Calculations on La4Co2Cu (R-3m) with r2SCAN yield a cell volume per atom of 24.8 Å³ per atom.

Calculations on tetragonal BeO (#136) ((100) biaxial strain, ε = +1%) with PBEsol yield a cell volume per atom of 7.2 Å³ per atom. Experimentally, unstrained BeO (P42/mnm) has a volume of 6.97 Å³/atom (diffraction).